Crystal; Symmetry; Functional; Volume [Å³/atom]; observed
rock-salt RbF; Fm-3m; rev-vdW-DF2; 22.5; volume 22.43 Å³/atom (diffraction)